{"formula": "NaSbF4", "sg": "R-3m, no. 166", "xc": "DFT-PBE", "elastic tensor component C33 [GPa]": 58.34, "elastic tensor component C44 [GPa]": 21.85}
{"formula": "ordered Sc0.5In0.5N", "sg": "P4/mmm, no. 123", "xc": "WC", "elastic tensor component C33 [GPa]": 299.5, "elastic tensor component C44 [GPa]": 130.5}
{"formula": "MgZnHf2O6", "sg": "R3, no. 146", "xc": "DFT-PBEsol", "elastic tensor component C33 [GPa]": 225.5, "elastic tensor component C44 [GPa]": 49.45, "VRH Poisson's ratio": 0.331, "polycrystalline longitudinal sound velocity [km s⁻¹]": 5.558, "polycrystalline shear wave velocity [km s⁻¹]": 2.795, "Debye temperature ΘD from the average sound velocity [K]": 414.2}
{"formula": "K2AgI3", "sg": "P-3m1, no. 164", "xc": "DFT-PBEsol", "elastic tensor component C33 [GPa]": 28.82, "elastic tensor component C44 [GPa]": 10.91, "VRH Poisson's ratio": 0.398}
{"formula": "ordered GaP0.5As0.5", "sg": "P3m1, no. 156", "xc": "DFT-PBEsol", "elastic tensor component C33 [GPa]": 171.2, "elastic tensor component C44 [GPa]": 38.19, "VRH Poisson's ratio": 0.244, "empirical-model Hv [GPa]": 7.145, "polycrystalline longitudinal sound velocity [km s⁻¹]": 5.412, "polycrystalline shear wave velocity [km s⁻¹]": 3.148}
{"formula": "SnSi11", "sg": "R3, no. 146", "case": "at the lattice parameters of GeSi11", "xc": "DFT (LDA)", "elastic tensor component C33 [GPa]": 224.6, "elastic tensor component C44 [GPa]": 43.75}
{"formula": "ordered Hf0.5Ti0.5C", "sg": "P4/mmm, no. 123", "xc": "DFT (LDA)", "elastic tensor component C33 [GPa]": 584.5, "elastic tensor component C44 [GPa]": 175.6, "VRH Poisson's ratio": 0.207, "polycrystalline longitudinal sound velocity [km s⁻¹]": 7.465, "polycrystalline shear wave velocity [km s⁻¹]": 4.537, "Debye temperature ΘD from the average sound velocity [K]": 672.0}
{"formula": "wurtzite GaN", "sg": "P6_3mc, no. 186", "xc": "DFT-PBEsol", "elastic tensor component C33 [GPa]": 381.2, "elastic tensor component C44 [GPa]": 91.09, "VRH Poisson's ratio": 0.262, "empirical-model Hv [GPa]": 16.12, "polycrystalline longitudinal sound velocity [km s⁻¹]": 7.357, "polycrystalline shear wave velocity [km s⁻¹]": 4.180, "measured": "C33 379 GPa (wurtzite), C44 105 GPa (wurtzite), Poisson's ratio 0.183 (298 K), microindentation hardness 10.2 GPa (wurtzite), longitudinal speed of sound 8 km/s (wurtzite), transverse speed of sound 4.44 km/s (from the single-crystal elastic constants)"}
{"formula": "ordered CdS0.5Se0.5", "sg": "P3m1, no. 156", "xc": "DFT-PBE", "elastic tensor component C33 [GPa]": 80.53, "elastic tensor component C44 [GPa]": 13.36, "VRH Poisson's ratio": 0.355, "polycrystalline longitudinal sound velocity [km s⁻¹]": 3.736, "polycrystalline shear wave velocity [km s⁻¹]": 1.770, "Debye temperature ΘD from the average sound velocity [K]": 195.4}
{"formula": "wurtzite ZnS", "sg": "P6_3mc, no. 186", "xc": "DFT-PBEsol", "elastic tensor component C33 [GPa]": 151.1, "elastic tensor component C44 [GPa]": 28.44, "measured": "C33 140.8 GPa, C44 29 GPa (single crystal, ultrasonic)"}
{"formula": "Zn5S2SeTe2", "sg": "I-4m2, no. 119", "xc": "DFT-PBE", "elastic tensor component C33 [GPa]": 74.65, "elastic tensor component C44 [GPa]": 33.51, "VRH Poisson's ratio": 0.295, "polycrystalline longitudinal sound velocity [km s⁻¹]": 4.261, "polycrystalline shear wave velocity [km s⁻¹]": 2.298, "Debye temperature ΘD from the average sound velocity [K]": 263.4}
{"formula": "ordered Sn0.5Si0.5C", "sg": "P6_3mc, no. 186", "xc": "DFT-PBE", "elastic tensor component C33 [GPa]": 385.9, "elastic tensor component C44 [GPa]": 97.75}
{"formula": "CdHgS2", "sg": "P-4m2", "xc": "DFT-PBEsol", "elastic tensor component C33 [GPa]": 72.07, "elastic tensor component C44 [GPa]": 24.87, "VRH Poisson's ratio": 0.375, "polycrystalline longitudinal sound velocity [km s⁻¹]": 3.653, "polycrystalline shear wave velocity [km s⁻¹]": 1.633, "Debye temperature ΘD from the average sound velocity [K]": 187.2}
{"formula": "Cu2InGaO4", "sg": "P-3m1", "xc": "DFT-PBEsol", "elastic tensor component C33 [GPa]": 413.7, "elastic tensor component C44 [GPa]": 22.59}
{"formula": "ordered Mg0.5Zn0.5Te", "sg": "R3m, no. 160", "xc": "DFT-PBEsol", "elastic tensor component C33 [GPa]": 75.77, "elastic tensor component C44 [GPa]": 13.06}
{"formula": "ordered Sc0.5Al0.5N", "sg": "R-3m, no. 166", "xc": "DFT-PBE", "elastic tensor component C33 [GPa]": 505.9, "elastic tensor component C44 [GPa]": 144.3}